Relaxed structures from a DFT study of Cu on Hf's site in HfO2 (P21/c)

They can include metastable forms and reference structures, such as a clean host or a free molecule. Learned potentials proposed many of the starting structures, and made any amorphous part.

A periodic cell (CuHf23O48, charge -1), relaxed in DD-RSH-CAM:
72
Lattice="5.9776 -5.1817 -5.2301 5.9776 5.1817 -5.2301 3.3847 0 10.4407" pbc="T T T"
O 8.437 0.829 -7.028
Hf 10.255 -0.178 -6.793
Hf 7.35 -2.763 -6.336
Hf 7.313 2.346 -6.323
O 9.025 -1.705 -6.008
O 10.84 1.262 -5.277
O 6.214 -1.292 -5.113
O 11.341 -1.243 -5.079
O 6.263 3.904 -5.09
O 8.069 -3.46 -4.428
O 8.044 1.727 -4.419
Hf 9.748 2.818 -4.158
Hf 4.674 -2.423 -4.081
Hf 9.789 -2.357 -4.141
Hf 4.675 2.827 -4.082
Hf 6.877 0.195 -3.706
Hf 11.977 0.238 -3.687
O 8.604 -0.874 -3.406
O 5.308 1.268 -2.749
O 10.425 1.349 -2.706
O 5.121 -3.74 -2.595
O 5.817 -1.314 -2.509
O 10.904 -1.323 -2.478
O 5.638 3.715 -2.42
O 2.507 0.858 -1.805
O 7.615 0.871 -1.827
O 12.738 0.869 -1.792
O 7.589 -4.278 -1.649
Hf 14.441 -0.233 -1.557
Hf 4.235 -0.222 -1.537
Hf 9.323 -0.214 -1.521
Hf 6.413 -2.829 -1.104
Hf 6.431 2.375 -1.098
O 3.047 -1.743 -0.825
O 8.148 -1.695 -0.784
O 8.171 3.436 -0.846
O 4.877 1.266 -0.122
O 9.986 1.26 -0.117
O 10.463 -1.255 0.115
O 5.326 -1.233 0.106
Cu 1.229 0.162 0.8
O 7.173 1.728 0.813
O 12.293 1.716 0.782
O 7.143 -3.406 0.865
Hf 8.875 -2.376 1.076
Hf 8.895 2.805 1.06
Hf 5.993 0.215 1.528
Hf 11.12 0.216 1.519
O 2.578 -0.726 1.651
O 7.713 -0.856 1.818
O 12.811 -0.871 1.791
O 7.734 4.324 1.797
O 9.571 -3.848 2.482
O 9.541 1.339 2.479
O 4.455 1.362 2.498
O 4.843 -1.321 2.692
O 10.012 -1.33 2.716
O 10.029 3.842 2.72
O 6.734 0.856 3.428
Hf 3.229 -0.138 3.641
Hf 8.453 -0.223 3.701
Hf 5.559 -2.778 4.139
Hf 5.585 2.377 4.16
O 7.311 -1.755 4.41
O 7.331 3.45 4.433
O 9.279 -4.023 5.118
O 9.137 1.246 5.099
O 4.02 1.262 5.106
O 4.485 -1.259 5.339
O 6.327 1.722 6.04
Hf 5.15 0.204 6.734
O 6.869 -0.899 7.03

A periodic cell (CuHf23O48, charge -1), relaxed in DD-RSH-CAM with forces of up to 0.19 eV/Å left:
72
Lattice="5.9776 -5.1817 -5.2301 5.9776 5.1817 -5.2301 3.3847 0 10.4407" pbc="T T T"
O 8.441 0.838 -7.041
Hf 10.231 -0.187 -6.804
Hf 7.289 -2.757 -6.372
Hf 7.297 2.362 -6.313
O 9.024 -1.713 -5.998
O 10.865 1.253 -5.308
O 6.182 3.841 -5.151
O 6.252 -1.31 -5.106
O 11.375 -1.224 -5.1
O 8.126 -3.497 -4.396
O 8.049 1.699 -4.432
Hf 9.894 -2.293 -4.142
Hf 9.751 2.82 -4.146
Hf 6.869 0.191 -3.713
Hf 12.009 0.264 -3.687
O 8.58 -0.938 -3.401
O 5.313 1.27 -2.746
O 10.424 1.349 -2.717
O 5.159 -3.781 -2.634
O 5.808 -1.331 -2.517
O 10.913 -1.301 -2.495
O 5.661 3.732 -2.452
O 7.639 -4.226 -1.774
O 7.631 0.882 -1.847
O 12.748 0.91 -1.818
O 2.496 0.866 -1.746
Hf 4.221 -0.232 -1.536
Hf 9.326 -0.21 -1.522
Hf 14.454 -0.213 -1.514
Hf 6.422 -2.835 -1.125
Hf 6.437 2.369 -1.119
O 3.042 -1.749 -0.813
O 8.138 -1.673 -0.783
O 8.148 3.463 -0.818
O 4.859 1.283 -0.122
O 9.985 1.269 -0.125
O 5.325 -1.227 0.103
O 10.457 -1.245 0.104
O 7.18 -3.434 0.806
O 7.172 1.723 0.79
O 12.293 1.716 0.779
Hf 8.889 -2.368 1.054
Hf 8.885 2.816 1.07
Cu 1.058 0.047 1.159
Hf 5.999 0.21 1.524
Hf 11.117 0.232 1.517
O 2.632 -0.851 1.763
O 7.715 -0.866 1.815
O 12.795 -0.884 1.795
O 7.729 4.32 1.823
O 9.583 -3.838 2.468
O 9.54 1.348 2.479
O 4.477 1.378 2.483
O 4.922 -1.315 2.718
O 10.01 -1.327 2.707
O 10.029 3.859 2.721
O 6.758 0.884 3.408
Hf 3.257 -0.172 3.635
Hf 8.445 -0.217 3.695
Hf 5.568 -2.772 4.139
Hf 5.58 2.372 4.155
O 7.294 -1.707 4.435
O 7.265 3.491 4.438
O 9.183 -3.923 5.085
O 9.126 1.211 5.103
O 4.018 1.27 5.097
O 4.473 -1.252 5.348
O 6.322 1.705 6.03
Hf 8.066 -2.442 6.333
Hf 8.043 2.819 6.332
Hf 5.147 0.194 6.74
O 6.856 -0.892 7.048

A periodic cell (CuHf23O48, charge +1), relaxed in DD-RSH-CAM with forces of up to 0.26 eV/Å left:
72
Lattice="5.9776 -5.1817 -5.2301 5.9776 5.1817 -5.2301 3.3847 0 10.4407" pbc="T T T"
O 8.503 0.946 -7.046
Hf 10.236 -0.225 -6.824
Hf 7.326 -2.746 -6.337
Hf 7.308 2.422 -6.285
O 9.025 -1.673 -6.024
O 10.84 1.251 -5.328
O 6.167 3.933 -5.153
O 11.352 -1.267 -5.123
O 6.188 -1.235 -5.119
O 8.007 -3.361 -4.446
Cu 6.776 -4.811 -4.285
O 8.036 1.826 -4.331
Hf 9.728 -2.382 -4.164
Hf 9.869 2.607 -4.219
Hf 12.027 0.134 -3.724
Hf 6.877 0.213 -3.703
O 8.624 -0.825 -3.444
O 5.318 1.283 -2.74
O 10.474 1.253 -2.73
O 5.323 -3.781 -2.642
O 10.904 -1.38 -2.51
O 5.81 -1.285 -2.521
O 5.677 3.723 -2.444
O 12.791 0.892 -1.908
O 7.754 -4.459 -1.793
O 7.624 0.84 -1.796
O 2.534 0.915 -1.82
Hf 14.467 -0.23 -1.572
Hf 4.222 -0.19 -1.527
Hf 9.336 -0.242 -1.549
Hf 6.373 -2.723 -1.13
Hf 6.447 2.368 -1.104
O 8.191 -1.84 -0.905
O 8.225 3.459 -0.829
O 2.993 -1.573 -0.585
O 4.894 1.243 -0.107
O 10.016 1.237 -0.128
O 5.4 -1.31 0.059
O 10.426 -1.285 0.117
O 7.217 -3.578 0.644
O 12.342 1.647 0.735
O 7.206 1.698 0.793
Hf 8.879 -2.413 1.061
Hf 8.922 2.755 1.079
Hf 6.019 0.232 1.5
Hf 11.112 0.206 1.533
O 7.668 -0.95 1.801
O 12.797 -0.891 1.813
O 7.751 4.253 1.8
O 9.598 -3.85 2.438
O 1.904 -0.097 2.463
O 4.409 1.264 2.499
O 9.543 1.322 2.486
O 4.732 -1.391 2.606
O 10.001 -1.31 2.718
O 10.058 3.835 2.707
O 6.726 0.855 3.373
Hf 8.458 -0.215 3.698
Hf 3.591 -0.276 3.873
Hf 5.639 -2.89 4.144
Hf 5.613 2.394 4.143
O 7.24 -1.675 4.442
O 7.268 3.497 4.426
O 9.051 -3.833 4.953
O 4.085 1.231 5.14
O 9.173 1.271 5.09
O 4.574 -1.296 5.354
O 6.386 1.68 5.998
Hf 8.066 -2.41 6.311
Hf 8.07 2.833 6.324
Hf 5.211 0.223 6.785
O 6.84 -0.972 7.125
